First-principles data

Compound; Symmetry; Case; Method; Remark; Result; observed
NbC; -; film, in (001) orientation,, slab thickness of about 11 Å; DFT (PBE); -; density of states within about 0.2 eV of the Fermi level 0.372 states/eV per atom; -
NaLiGa2Te4; I-4, #82; -; DFT (PBE); -; energy of formation -0.60 eV/atom; -
HfMoC; P3m1; neutral Mo vacancy, 27-atom cell, from the pure elements; PET-OMat-S (machine-learned potential); -; defect formation energy 3.72 eV; -
SrNb3O6; R3m; -; DFT (r2SCAN); -; calculated band gap 0.00 eV; -
tetragonal BaTiO3; -; neutral O vacancy (next to 1 Ti), 30-atom supercell, referenced to the pure elements; MACE-MPA-0 (machine-learned potential); -; defect formation energy 5.01 eV; -
cochromite (CoCr2O4); -; -; DFT (r2SCAN); -; largest spin moment on one atom 2.846 μB; -
CoNi2Al3; P-3m1, #164; (10-10) surface, film thickness 3.5 Å; DFT (LDA); -; density of states within about 0.2 eV of the Fermi level 0.589 states/eV per atom; -
MgSi2; R-3m, #166; -; LAK; doubtful; density of states within about 0.4 eV of the Fermi level 0.186 states/eV per atom; -
zinc blende CdS; F-43m, #216; (110) surface, film thickness 4.2 Å; DFT (PBEsol); -; surface energy 0.36 J/m2; -
In2Ga3P5; R3m, #160; -; DFT (PBEsol); -; "lattice constant a 3.967 Å; lattice constant c 48.83 Å"; -
SnSi2CGe2; Imm2, #44; -; PET-OMat-S (machine-learned potential); -; lowest optical phonon at the zone centre (negative if imaginary) 102.1 cm⁻¹; -
GeSi4; Cm, #8; neutral Si self-interstitial, 30-atom supercell, Si-rich conditions; DFT (PBEsol); -; defect formation energy 3.32 eV; -
SnGe5Si2; P3m1, #156; As on the Si site (site 2 of 2), on 1 of 8 sublattice sites; optB86b-vdW; doubtful: it includes the strain energy of another functional's geometry; substitution energy 0.30 eV; -
CuTlSe2; I-42d, #122; (110) surface, film thickness 6.2 Å; hybrid DFT (HSE06); -; electron affinity 4.64 eV; -
Mo3SeS5; Cm, #8; -; PBE+D3(BJ); -; "hole mass (harmonic mean over directions) 0.712 m_e; energy of mixing from MoSe2 and MoS2 in the R3m structure -0.184 meV/atom"; -
PtTeS; -; sheet; DFT (PBEsol); -; calculated band gap 0.51 eV; -
MgSiO3; R3c; -; rigid-ion Morse (force field); -; volume 8.9 Å³/atom; MgSiO3 (Pbca): volume 10.39 Å³/atom (diffraction)
Sb2SeSTe; P2/m, #10; -; r²SCANh; -; "calculated widest gap near the Fermi level 1.016 eV; calculated gap between filled and empty levels 1.016 eV"; -
CdZn3O4; P3m1; neutral O vacancy (site 4 of 4), 32-atom cell, from the pure elements; DFT (PBE); -; defect formation energy 3.79 eV; -
GeTiO4; Cmmm, #65; vanadium on the Ti site, on 1 of 4 sublattice sites; DFT (PBE); -; "net spin moment of the cell 1 μB; largest spin moment on one atom 0.688 μB"; -
La2Ni4Zn3Ge3; P6/mmm; -; PET-OMat-S (machine-learned potential); -; bulk modulus 95 GPa; -
Ge2STe; Cm, #8; neutral Te vacancy, -2% biaxial strain in the (100) plane (hexagonal {0001}), 36-atom supercell; DFT (PBEsol); -; calculated gap between filled and empty levels 0.000 eV; -
HfSiO4; Cmmm, #65; -; DFT (PBE); -; volume 10.4 Å³/atom; HfSiO4 (I41/amd): volume 10.73 Å³/atom (diffraction)
Cd2PCl; R3m; (11-20) surface, 6.5 Å film; DFT (r2SCAN); -; electron affinity 3.84 eV; -
BiNbC2; R3m; sheet, 2 layers; PET-OMat-S+D3(BJ) (machine-learned potential); -; cleavage energy 0.61 J/m2; -
Ni3Cu3Al2; P-4m2, #115; -; DFT (PBEsol); -; "lattice constant a 3.653 Å; lattice constant c 6.818 Å"; -
monoclinic WO3; P21/c, #14; neutral O vacancy (site 1 of 6), calculated in a cell of 32 atoms; DFT (PBEsol); doubtful: the moment doesn't fit the electron count, so bands are partly filled on this k-mesh; "calculated widest gap near the Fermi level 0.799 eV; calculated gap between filled and empty levels 0.000 eV"; undoped WO3 (P21/c): band gap 2.7 eV
GaAl2PAs2; P3m1, #156; -; DFT (PBEsol); -; "lattice constant a 3.961 Å; lattice constant c 9.708 Å; density 3.834 g/cm³; mean distance to the nearest neighbour 2.407 Å; shortest distance between two atoms 2.363 Å"; -
ScBiO3; R3c, #161; -; DFT (r2SCAN); -; "lattice constant a 5.759 Å; lattice constant c 14.42 Å"; -
ZrSnTe; P4/nmm, #129; (100) surface, film thickness 10.3 Å; DFT (PBEsol); doubtful: it includes the strain energy of another functional's geometry; surface energy 0.97 J/m2; -
HfNb2CN2; Imm2, #44; (010) surface, film thickness 4.4 Å; DFT (PBEsol); -; density of states within about 0.2 eV of the Fermi level 0.470 states/eV per atom; -
Y3InP2N2; P4/mmm, #123; -; DFT (LDA); doubtful: it includes the strain energy of another functional's geometry; energy of formation -1.04 eV/atom; -